DFT results

[r²SCAN] Fe5GaIn2 (No. 123), under 10 GPa: volume per atom = 13 Å³/atom
[GGA-PBEsol] Sc3HfAg4 (No. 123): volume per atom = 19 Å³/atom
[SCAN+rVV10] sulfur (S) (No. 166): volume per atom = 22 Å³/atom; vs experimental value: S (Fddd): volume 25.32 Å³/atom (diffraction)
[MACE-MPA-0 (machine-learned potential)] InCr4NiSe8 (No. 216), ε_[001] = +1.5%, uniaxial: volume per atom = 21 Å³/atom
[PET-OMat-S (machine-learned potential)] Pd12AuPb3 (No. 123): volume per atom = 17 Å³/atom
[GGA-PBEsol] Os2Fe4GaSn (No. 38), biaxial ε_∥ = +2.4%, (010) plane: volume per atom = 14 Å³/atom
[GGA-PBEsol] Mn2AlB2 MAB phase (Cmmm): volume per atom = 9 Å³/atom; vs experimental value: volume 9.35 Å³/atom (diffraction)
[GGA-PBEsol] Hf4MoWPb2 (No. 123), biaxial ε_∥ = +2%, (100) plane: volume per atom = 20 Å³/atom
[HSE] YScO4 (No. 8), biaxial ε_∥ = +0.5%, (001) plane: volume per atom = 12 Å³/atom
[PET-OMAD-S (machine-learned potential)] Ta4AlGe (No. 97): volume per atom = 17 Å³/atom
[PET-OMat-S (machine-learned potential)] Nb5W2 (No. 166): volume per atom = 18 Å³/atom
[WC] MgRuCuZn (No. 47), biaxial ε_∥ = +2.4%, (001) plane: volume per atom = 14 Å³/atom